First-principles data

formula  space group  system  method  remark  result  experiment
IrInO4  P21/c  (001) surface, 7.8 Å film  DFT (PBEsol)  -  mean density of states in a window of roughly ±0.2 eV centred on EF 0.456 states/eV per atom  -
Cd5S3SeTe (100)  #44  thickness t = 6.4 Å  hybrid DFT (HSE06)  -  mean nearest-neighbour (NN) spacing 2.542 Å; slab thickness between the outermost nuclei 5.025 Å; smallest interatomic separation 2.480 Å  -
ordered ZnS0.75Te0.25  #160  neutral Zn monovacancy (site 1 of 4), 32-atom simulation cell  r2SCAN+D4  -  computed largest Eg near the Fermi energy 1.459 eV; computed HOMO-LUMO energy gap ΔEHL 0.000 eV  -
intermetallic BaPdGa6  #123  neutral Ga monovacancy (next to 5 Ga), 32-atom simulation cell  DFT (PBEsol)  -  mean density of states in a window of roughly ±0.4 eV centred on EF 0.376 states/eV per atom  -
alpha-tin(II) sulfide  -  Rh at the Sn position, 1-in-16 replacement  hybrid DFT (HSE06)  -  length of lattice vector a 10.92 Å; b lattice parameter 3.887 Å; c 4.664 Å; ⟨dNN⟩ (dopant site, 3-fold coordination) 2.414 Å; per-atom volume change ΔV/V0 -2.281 %  -
intermetallic Mg3Ag4Al  #139  -  rev-vdW-DF2  -  ΔHf -0.23 eV/atom  -
intermetallic FeCo5 (110)  #123  thickness t = 10.4 Å  hybrid DFT (HSE06)  -  largest local magnetic moment (spin contribution) 3.337 Bohr magnetons  -
intermetallic Ag2Sn  #12  -  DFT (LDA)  -  mean density of states in a window of roughly ±0.4 eV centred on EF 0.329 states/eV per atom  -
copper gallium tin selenide CuGaSnSe4  #82  neutral Ga-on-Sn antisite, vs. pure elements, 35 atoms/cell  hybrid DFT (HSE06)  doubtful: it includes the strain energy of another functional's geometry  ΔEf 0.18 eV  -
langasite-type Ca3Al3Si2TaO14  -  Cd at the Al position, 1-in-9 replacement  hybrid DFT (HSE06)  -  length of lattice vector a 8.089 Å; c 4.956 Å; ⟨dNN⟩ (dopant site, 4-fold coordination) 2.114 Å; per-atom volume change ΔV/V0 2.185 %  -
intermetallic BaIr4In6  -  slab model of the (001) surface, thickness t ≈ 10 Å (ordered-cell indices), Mg substitution at the outermost In sites  mBEEF  -  work function φ 3.29 eV  -
Ca2NbPt3Ge4  P-4m2  neutral H interstitial, 30-atom cell  HLE17  -  mean density of states in a window of roughly ±0.4 eV centred on EF 0.488 states/eV per atom  -
barium trisulfide (BaS3)  #18  K at the Ba position (10-fold site), 1-in-8 replacement  hybrid DFT (HSE06)  -  computed largest Eg near the Fermi energy 1.801 eV; computed HOMO-LUMO energy gap ΔEHL 0.000 eV  BaS3 (P-421m): band gap = 2.6 eV (film, 295 K, optical transmission)
intermetallic Pd3In7  #229  Hf at the In position (7-fold site), 1-in-28 replacement  DFT (LDA)  -  mean density of states in a window of roughly ±0.4 eV centred on EF 0.271 states/eV per atom  -
Hf5Sb3  Fmmm  neutral H interstitial, 32-atom cell, Hf-rich  optPBE-vdW  doubtful: it includes the strain energy of another functional's geometry  ΔEf -0.53 eV  -
ZrHfH4S4  #12  -  PET-OMAD-S+D3(BJ) (machine-learned potential)  -  G_VRH 14.40 GPa; modulus of elasticity (Hill average) 34.17 GPa; highest phonon frequency at q = 0 for the cell used in the calculation 3919 cm⁻¹; isotropic Poisson ratio (VRH) 0.187  -
strontium calcium manganese oxide SrCaMnO4  #107  neutral Ca-on-Mn antisite, 28-atom simulation cell  DFT (r2SCAN)  -  average outward relaxation of the first-neighbor shell around the defect 0.197 Å; largest host-atom relaxation distance 0.384 Å  -
palladium tin selenide PdSnSe4  -  neutral Sn monovacancy in a sheet, 36-atom simulation cell  rev-vdW-DF2  -  conduction band minimum below the vacuum level 5.07 eV  -
In6N5As  #156  neutral N monovacancy (site 3 of 5), 36-atom simulation cell  hybrid DFT (HSE06)  -  computed HOMO-LUMO energy gap ΔEHL 0.000 eV  -
manganese tin antimonide Mn4SnSb3  #187  neutral Sb monovacancy (site 1 of 2), vs. pure elements, 32 atoms/cell  SevenNet-0 (machine-learned potential)  -  ΔEf 2.58 eV  -
intermetallic Zr8Au (101)  #139  thickness t = 11.6 Å  HISS  doubtful: it includes the strain energy of another functional's geometry  specific surface energy 1.79 J/m²  -
intermetallic CaMgBi  -  slab model of the (100) surface, thickness t ≈ 9 Å (ordered-cell indices)  rMS-RPBEl  -  mean density of states in a window of roughly ±0.2 eV centred on EF 0.319 states/eV per atom  -
intermetallic TiAu9  #12  -  DFT (PBEsol)  -  mean density of states in a window of roughly ±0.4 eV centred on EF 0.458 states/eV per atom  -
Ru3Co3Ni2Al4  P2/m  (100) surface, 6.1 Å film  hybrid DFT (HSE06)  doubtful: it includes the strain energy of another functional's geometry  specific surface energy 1.96 J/m²  -